Calculated properties

BaRuO4 (space group I-42m) was studied in r2SCAN meta-GGA, where its cell volume per atom equals 18.5 Å³ per atom. Fe3V3Mo2O18 (space group P21/m) was studied in r2SCAN meta-GGA, where its cell volume per atom equals 19.0 Å³ per atom. Within r2SCAN meta-GGA, ZrIrBe (space group P-62m) is found to have a cell volume per atom of 14.4 Å³ per atom. Rb4Tl3In3 (space group Imm2) was studied in r²SCAN+rVV10, where its cell volume per atom equals 37.4 Å³ per atom. Within r2SCAN meta-GGA, LiMg2AlF8 (space group P312) is found to have a cell volume per atom of 10.0 Å³ per atom. Within r2SCAN meta-GGA, Ti5Ru7Sn3 (space group P3m1) is found to have a cell volume per atom of 15.3 Å³ per atom. Within r2SCAN meta-GGA, TiRuSi (space group Ima2) is found to have a cell volume per atom of 14.1 Å³ per atom. When it is measured, the volume is 14.16 Å³/atom (diffraction). V2Ni7Ge (space group C2/m) was studied in r2SCAN meta-GGA, where its cell volume per atom equals 11.1 Å³ per atom. K2ZnAs2 (space group C2/c) was studied in HSEsol, where its cell volume per atom equals 28.1 Å³ per atom. TlBeBr4 (space group P-3) was studied in r²SCAN+rVV10, where its cell volume per atom equals 27.8 Å³ per atom. La2Ni6Cu11 (space group R-3m) was studied in r2SCAN meta-GGA, where its cell volume per atom equals 13.4 Å³ per atom. CsPt3Pb (space group Pmmn) was studied in r2SCAN meta-GGA, where its cell volume per atom equals 27.6 Å³ per atom.